First-principles data

Task: estimate the MACE-MPA-0 (machine-learned potential) result for Zr3GaSe (space group Cmcm, No. 63) (remark: doubtful: it relaxed to a cell whose proportions differ from the given one's by over 8%).
Answer: volume 20.9 Å³/atom

Task: estimate the r2SCAN meta-GGA result for CsBiSTe (space group R3m, No. 160).
Answer: volume 35.8 Å³/atom

Task: estimate the DFT-LDA result for zinc-blende BeSe.
Answer: volume 16.4 Å³/atom

Q: What does HSE06 hybrid DFT give for TaTi2WMo2 (space group P4/mmm)?
A: The volume is 16.0 Å³/atom.

Task: estimate the DFT (PBEsol) result for FeTeS (space group P2/m, No. 10).
Answer: volume 17.3 Å³/atom

Q: What does PET-OMAD-S (machine-learned potential) give for Sr2Hg4In2BiSb (space group Cm)?
A: The volume is 27.8 Å³/atom.

Q: What does PET-OMAD-S (machine-learned potential) give for Cu2HgSiTe3S (space group Cm, No. 8)?
A: The volume is 25.1 Å³/atom.

Q: What does r2SCAN meta-GGA give for Y2Pt4InGa (space group P-3m1, No. 164)?
A: The volume is 19.5 Å³/atom.

Q: What does DFT (PBEsol) give for Mg4Hf3ZrCu3AgIn4 (space group R3m, No. 160)?
A: The volume is 18.7 Å³/atom.

Q: What does r2SCAN meta-GGA give for Nb12Cu3Pb (space group Fm-3, No. 202)?
A: The volume is 17.3 Å³/atom.

Q: What does DFT (PBEsol) give for CsRb3Pd2Se4 (space group Cm, No. 8)?
A: The volume is 29.3 Å³/atom.

Task: estimate the SevenNet-0 (machine-learned potential) result for Ga2V2O7 (space group C2/m, No. 12).
Answer: volume 12.1 Å³/atom

Task: estimate the HSE06 hybrid DFT result for TaCrMo4 (space group P2/m, No. 10).
Answer: volume 15.2 Å³/atom

Task: estimate the r2SCAN meta-GGA result for Cs2YbCl4 (space group I4/mmm, No. 139).
Answer: volume 34.8 Å³/atom

Q: What does MEAM (force field) give for Pt4Cu (space group I4/m, No. 87)?
A: The volume is 14.5 Å³/atom.

Q: What does r2SCAN meta-GGA give for Mn2FeCo (space group Cm, No. 8)?
A: The volume is 10.1 Å³/atom.

Task: estimate the MACE-MPA-0 (machine-learned potential) result for Y5ScNi2Zn4 (space group C2/m, No. 12).
Answer: volume 21.0 Å³/atom

Task: estimate the MACE-MPA-0 (machine-learned potential) result for Sc4ZnSeS2 (space group P2/m, No. 10).
Answer: volume 18.9 Å³/atom

Task: estimate the rigid-ion Morse (force field) result for ZrTiO4 (space group Pmn2_1, No. 31).
Answer: volume 12.5 Å³/atom

Q: What does HSE06 hybrid DFT give for ScInS2 (space group R-3m)?
A: The volume is 22.8 Å³/atom.

Task: estimate the GAM result for CoAgSb2 (space group P-3m1, No. 164).
Answer: volume 21.2 Å³/atom

Task: estimate the MACE-MPA-0 (machine-learned potential) result for Fe2Co5 (space group C2/m, No. 12).
Answer: volume 11.3 Å³/atom

Task: estimate the PET-OMat-S (machine-learned potential) result for MnFeAu4Pd3 (space group Cm, No. 8).
Answer: volume 16.1 Å³/atom

Q: What does DFT (PBEsol) give for Pb4CdSTe4 (space group R-3m, No. 166)?
A: The volume is 30.4 Å³/atom.

Q: What does HSE06+D3 give for Al3InSe4 (space group Cm, No. 8)?
A: The volume is 26.5 Å³/atom.

Task: estimate the DFT (PBEsol) result for Ti2Nb3N5 (space group C2/m, No. 12).
Answer: volume 10.0 Å³/atom

Task: estimate the PET-OMat-S (machine-learned potential) result for Hf6RuS (space group P-1, No. 2).
Answer: volume 20.4 Å³/atom

Task: estimate the MS0 result for L12 TmIn3.
Answer: volume 23.8 Å³/atom
As measured, TmIn3 (Pm-3m) has a volume of 22.10 Å³/atom (diffraction).

Q: What does HSE06 hybrid DFT give for ScAl3N4 (space group P-43m, No. 215)?
A: The volume is 11.3 Å³/atom.

Q: What does PET-OMAD-S (machine-learned potential) give for Sc8P4SeS3 (space group Fmm2, No. 42)?
A: The volume is 17.9 Å³/atom.

Task: estimate the PET-MAD-S 1.6+D3(BJ) (machine-learned potential) result for KAg2VO4 (space group I-42m) (remark: doubtful: it relaxed to a cell whose proportions differ from the given one's by over 8%).
Answer: volume 14.8 Å³/atom

Task: estimate the SevenNet-0 (machine-learned potential) result for KNbO3 (space group R-3, No. 148).
Answer: volume 15.9 Å³/atom
In experiments on KNbO3 (P4mm), the volume is 12.98 Å³/atom (diffraction).